Within MACE-MPA-0 (machine-learned potential), NbMoN2 in P-3m1 is found to have a volume of 10.5 Å³/atom.
2H-barium manganese trioxide in P6₃/mmc, No. 194 was studied in DFT (r2SCAN) (remark: not the ground state), where its volume equals 13.7 Å³/atom. In the lab, it shows a volume of 13.54 Å³/atom (diffraction).
Within DFT (r2SCAN), Mg₂ZnCdHg₂Te₆ in Pmm2, No. 25 (SL with (m, n) = (1, 1)) is found to have a volume of 33.7 Å³/atom.
Cd₄S₂TeSe in P-4m2, No. 115 (SL with (m, n) = (1, 1)) was studied in Stillinger-Weber (force field), where its volume equals 27.6 Å³/atom.
marcasite iron disulphide was studied in DFT-PBEsol, where its volume equals 13.0 Å³/atom. Experimentally, FeS2 (Pnnm) has a volume of 13.61 Å³/atom (diffraction).
CoNiSi4 in P4/nmm (2 + 2 superlattice) was studied in DFT-PBEsol, where its volume equals 12.7 Å³/atom.
Within DFT-PBEsol, In₆As₄SbP in P3m1, No. 156 (SL with (m, n) = (2, 2)) is found to have a volume of 28.8 Å³/atom.
Within DFT (LDA), InGaNAs in Pc, No. 7 (SL with (m, n) = (2, 2)) is found to have a volume of 18.6 Å³/atom.
Rb₂Li₂SeS in Pmm2, No. 25 (SL with (m, n) = (3, 3)) was studied in PET-OMat-S (machine-learned potential), where its volume equals 25.7 Å³/atom.
MnFeC₂O₆ in R32, No. 155 (SL with (m, n) = (2, 2)) was studied in DFT-PBEsol (remark: not the ground state), where its volume equals 9.7 Å³/atom.
Within RPBE, PdIr in P-6m2, No. 187 (SL with (m, n) = (1, 1)) is found to have a volume of 15.1 Å³/atom.
AgAu in P4/mmm, No. 123 (SL with (m, n) = (3, 3)) was studied in MACE-MPA-0 (machine-learned potential), where its volume equals 18.0 Å³/atom.